First-principles data

Ga7AsSe20 (Cm), (100) surface
functional: r²SCAN+rVV10
surface energy γ: 0.2 J/m²

pyrite FeS2(1 0 0) (Pa-3), NM calculation
functional: r²SCAN
VBM depth below vacuum: 5.2 eV

CdCu2GeSe4 (Pmn2_1)
functional: r²SCAN
r2SCAN-calculated ε_inf: 11.01

La3Al4Si6 (P-3m1), (10-15) surface
functional: r²SCAN
WF: 4.0 eV

WScO4 (P-1)
functional: r²SCAN+U
cell volume per atom: 12 Å3/atom

NiThSi(1 1 2) (I4_1md), NM calculation
functional: r²SCAN
surface energy γ: 1.4 J/m²

Ba24Sn7O40C (I-4m2)
functional: HSE06
calculated electronic band gap: 3.1 eV

Sr2ZnAsN (P21/m)
functional: r²SCAN+rVV10
mass density: 4.90 g/cc
energy above the lowest-energy combination of other phases: -60 meV per atom
cohesive energy Ec: 3.70 eV/atom

orthorhombic inverse perovskite Ca3GeO (Pnma)
functional: HSE06
calculated electronic band gap: 0.7 eV
lab value: Ca3GeO (Imma): optical gap 0.8 eV (from a Tauc plot for a direct gap, at room temperature, by diffuse reflectance, on a pressed powder)

Sb4Se3S3 (Pmc2_1), Sb-site Cr (CrSb)
functional: the study of a defect (r²SCAN+rVV10, along one configuration coordinate)
FWHM of the defect emission band at 300 K: 0.37 eV
total Huang-Rhys (HR) factor of the defect centre: 22.8

beta-InSe
functional: r²SCAN
bulk elastic modulus: 19 GPa
lab value: InSe (3-layer polytype, R3m): bulk modulus 35 GPa (ultrasonic measurement)

Al5Co (I4/mcm)
functional: r²SCAN
calculated electronic band gap: 0.0 eV

ZrN (P63/mmc), (10-11) surface
functional: PBEsol
surface energy γ: 2.3 J/m²

Ti3CSb (Cmcm)
functional: r²SCAN
formation enthalpy: -0.8 eV/atom

PdPt2Si(0 2 1) (Cmcm)
functional: r²SCAN
surface energy γ: 1.5 J/m²

CaB2C6 (Fmm2)
functional: HSE06
cell volume per atom: 11 Å3/atom

CoMo2B2 (Immm)
functional: r²SCAN
mass density: 8.93 g/cc
energy above the lowest-energy combination of other phases: -8 meV per atom
cohesive energy Ec: 6.11 eV/atom
N(EF): 0.52 per eV per atom

sinhalite (AlMgBO4), neutral B vacancy (VB), B-rich
functional: r²SCAN+rVV10
defect formation energy: 10.3 eV

PrMnO4 (I41/amd)
functional: HSE06
remark: 4f levels left out
calculated lowest direct bandgap: 3.36 eV

AgHg2InSe4 (I-4)
functional: r²SCAN+rVV10
total magnetic moment per atom: 0.0 μB per atom

Sr2MgUO6 (P21/c)
functional: r²SCAN
total magnetic moment per atom: 0.0 μB per atom

Pt2Te3 (R-3m)
functional: r²SCAN+rVV10
G: 37 GPa
modulus of elasticity: 92 GPa

Au4Pd3La2(0 0 1) (Fmmm)
functional: r²SCAN
WF: 4.3 eV

CoZrSi3 (Cmmm)
functional: r²SCAN
formation enthalpy: -0.6 eV/atom